DFT results

ReO3-type MoO3 (Pm-3m) / r²SCAN / optical dielectric constant 11.84 / lowest Γ-point optical vibrational wavenumber -466 cm⁻¹ / frequency of the highest optical mode at the Γ point (LO–TO splitting included) 858 cm⁻¹; vs lab value: MoO3 (Pnma): electronic permittivity 5.31
AlPO4 (I-43d) / r²SCAN / optical dielectric constant 2.14; vs lab value: AlPO4 (P3221): electronic permittivity 2.32 (in the basal plane, optical value quoted from Weber's handbook)